{"formula": "intermetallic IrAgCu2", "sg": "I-4m2", "xc": "GGA-PBEsol", "density of states within about 0.2 eV of the Fermi energy [states/eV per atom]": 0.706, "Fermi velocity averaged over the Fermi surface [10⁵ m/s]": 2.612, "elastic modulus C11 [GPa]": 199.2, "elastic modulus C12 [GPa]": 213.3, "elastic modulus C13 [GPa]": 171.4, "elastic modulus C33 [GPa]": 244.1}
{"formula": "Hf2Ge (hafnium germanide)", "sg": "I4/mcm", "case": "external pressure of 3 GPa", "xc": "GGA-PBEsol", "density of states within about 0.2 eV of the Fermi energy [states/eV per atom]": 0.386, "intraband plasma frequency ω_p (isotropic average) [eV]": 3.874, "Drude plasma frequency for light polarized in the basal plane [eV]": 2.972, "ω_p ∥ c [eV]": 5.230, "bulk resistivity × MFP, directional mean [10⁻¹⁶ Ω m²]": 17.30, "product of resistivity and electron mean free path in the ab plane [10⁻¹⁶ Ω m²]": 26.84}
{"formula": "rock-salt ScN", "sg": "Fm-3m", "case": "+0.8% uniaxial strain along [110]", "xc": "GGA-PBEsol", "density of states within about 0.2 eV of the Fermi energy [states/eV per atom]": 0.029, "E_strain [meV atom⁻¹]": 0.891, "stress along the uniaxial loading direction (positive for tension) [GPa]": 3.134}
{"formula": "WAs2 (tungsten arsenide)", "sg": "C2/m", "xc": "r²SCAN", "density of states within about 0.2 eV of the Fermi energy [states/eV per atom]": 0.355}
{"formula": "intermetallic LiRuAl2", "sg": "Fm-3m", "case": "using the LiRuGa2 cell parameters", "xc": "GGA-PBEsol", "density of states within about 0.2 eV of the Fermi energy [states/eV per atom]": 0.383, "Fermi velocity averaged over the Fermi surface [10⁵ m/s]": 7.318}
{"formula": "intermetallic AlCu", "sg": "P4/nmm", "case": "using the TiCu cell parameters", "xc": "LDA", "density of states within about 0.2 eV of the Fermi energy [states/eV per atom]": 0.283, "Fermi velocity averaged over the Fermi surface [10⁵ m/s]": 8.491}
{"formula": "intermetallic CoAl3", "sg": "P4/mmm", "xc": "vdW-DF-C09", "density of states within about 0.2 eV of the Fermi energy [states/eV per atom]": 0.452, "Fermi velocity averaged over the Fermi surface [10⁵ m/s]": 5.750}
{"formula": "intermetallic AgAu3", "sg": "P-3m1", "xc": "GGA-PBE", "density of states within about 0.2 eV of the Fermi energy [states/eV per atom]": 0.280, "Fermi velocity averaged over the Fermi surface [10⁵ m/s]": 12.72}
{"formula": "TiSe (titanium selenide)", "sg": "P-6m2", "xc": "r2SCAN+rVV10", "remark": "doubtful", "density of states within about 0.2 eV of the Fermi energy [states/eV per atom]": 0.191}
{"formula": "CsCl-type AuY", "xc": "r²SCAN", "density of states within about 0.2 eV of the Fermi energy [states/eV per atom]": 0.524, "Fermi velocity averaged over the Fermi surface [10⁵ m/s]": 6.874, "intraband plasma frequency ω_p (isotropic average) [eV]": 5.530, "bulk resistivity × MFP, directional mean [10⁻¹⁶ Ω m²]": 12.21}
{"formula": "ε-TiH2", "sg": "I4/mmm", "case": "at 2.5 GPa", "xc": "GGA-PBE", "density of states within about 0.2 eV of the Fermi energy [states/eV per atom]": 0.379, "Fermi velocity averaged over the Fermi surface [10⁵ m/s]": 2.507, "intraband plasma frequency ω_p (isotropic average) [eV]": 3.129, "Drude plasma frequency for light polarized in the basal plane [eV]": 3.058, "ω_p ∥ c [eV]": 3.266, "bulk resistivity × MFP, directional mean [10⁻¹⁶ Ω m²]": 15.51}
{"formula": "rock-salt YAs", "sg": "Fm-3m", "xc": "GGA-PBE", "density of states within about 0.2 eV of the Fermi energy [states/eV per atom]": 0.111, "arithmetic mean of the Voigt and Reuss shear moduli [GPa]": 51.31, "E_VRH [GPa]": 125.9, "elastic modulus C11 [GPa]": 180.5, "elastic modulus C12 [GPa]": 25.12, "elastic modulus C44 [GPa]": 38.64}
{"formula": "Ca2N (calcium nitride)", "sg": "R-3m", "case": "-1.5% biaxial strain parallel to (0001)", "xc": "GGA-PBEsol", "density of states within about 0.2 eV of the Fermi energy [states/eV per atom]": 0.287, "Fermi velocity averaged over the Fermi surface [10⁵ m/s]": 4.726, "intraband plasma frequency ω_p (isotropic average) [eV]": 2.743, "Drude plasma frequency for light polarized in the basal plane [eV]": 3.286, "ω_p ∥ c [eV]": 0.990, "bulk resistivity × MFP, directional mean [10⁻¹⁶ Ω m²]": 31.08, "experimental value": "unstrained Ca2N (R-3m): plasma energy = 2.78 eV (Drude-Lorentz fit to reflectivity)"}
{"formula": "β-tin Si", "sg": "I41/amd", "xc": "r²SCAN", "density of states within about 0.2 eV of the Fermi energy [states/eV per atom]": 0.329, "Fermi velocity averaged over the Fermi surface [10⁵ m/s]": 13.14, "E − E(diamond structure) [meV atom⁻¹]": 435.6}
{"formula": "rock salt TiC", "sg": "Fm-3m", "case": "+3.38% [110]/[001] shear strain", "xc": "vdW-DF-cx", "density of states within about 0.2 eV of the Fermi energy [states/eV per atom]": 0.151, "Fermi velocity averaged over the Fermi surface [10⁵ m/s]": 5.402, "intraband plasma frequency ω_p (isotropic average) [eV]": 3.664, "bulk resistivity × MFP, directional mean [10⁻¹⁶ Ω m²]": 22.91, "E_strain [meV atom⁻¹]": 6.012, "shear stress [GPa]": 5.808}
{"formula": "NiCoSi2 (nickel cobalt silicide)", "sg": "P4/mmm", "case": "using the RuCoSi2 cell parameters", "xc": "GGA-PBE", "density of states within about 0.2 eV of the Fermi energy [states/eV per atom]": 0.647, "Fermi velocity averaged over the Fermi surface [10⁵ m/s]": 3.718}
{"formula": "ZrTaCN", "sg": "P4/mmm", "xc": "GGA-PBEsol", "density of states within about 0.2 eV of the Fermi energy [states/eV per atom]": 0.324, "Fermi velocity averaged over the Fermi surface [10⁵ m/s]": 8.843, "arithmetic mean of the Voigt and Reuss shear moduli [GPa]": 193.7, "E_VRH [GPa]": 478.9, "elastic modulus C11 [GPa]": 564.6, "elastic modulus C12 [GPa]": 247.1}
{"formula": "NaCl-type SnAs", "case": "+2% axial strain along [001] at fixed cross-section", "xc": "GGA-PBE", "density of states within about 0.2 eV of the Fermi energy [states/eV per atom]": 0.340, "Fermi velocity averaged over the Fermi surface [10⁵ m/s]": 14.07, "E_strain [meV atom⁻¹]": 4.071, "stress along the uniaxial loading direction (positive for tension) [GPa]": 2.558}
{"formula": "CaF2-type NiSi2", "case": "+3% [001]/[110] shear strain", "xc": "LDA", "density of states within about 0.2 eV of the Fermi energy [states/eV per atom]": 0.297, "Fermi velocity averaged over the Fermi surface [10⁵ m/s]": 6.537}
{"formula": "rock-salt YSe", "sg": "Fm-3m", "xc": "GGA-PBEsol", "density of states within about 0.2 eV of the Fermi energy [states/eV per atom]": 0.484, "Fermi velocity averaged over the Fermi surface [10⁵ m/s]": 8.709, "arithmetic mean of the Voigt and Reuss shear moduli [GPa]": 35.84, "E_VRH [GPa]": 94.61, "elastic modulus C11 [GPa]": 221.0, "elastic modulus C12 [GPa]": 20.89}
{"formula": "H-phase Ti2AlC", "xc": "GGA-PBE", "density of states within about 0.2 eV of the Fermi energy [states/eV per atom]": 0.336}
{"formula": "AlB2 (aluminum boride)", "sg": "P6/mmm", "xc": "PW91", "density of states within about 0.2 eV of the Fermi energy [states/eV per atom]": 0.124}
{"formula": "TiWRuC (titanium tungsten ruthenium carbide)", "sg": "P63mc", "xc": "LDA", "density of states within about 0.2 eV of the Fermi energy [states/eV per atom]": 0.624}
{"formula": "LaB6 (lanthanum boride)", "sg": "Pm-3m", "case": "+2% [001] uniaxial strain", "xc": "PBEsol+SOC", "density of states within about 0.2 eV of the Fermi energy [states/eV per atom]": 0.133}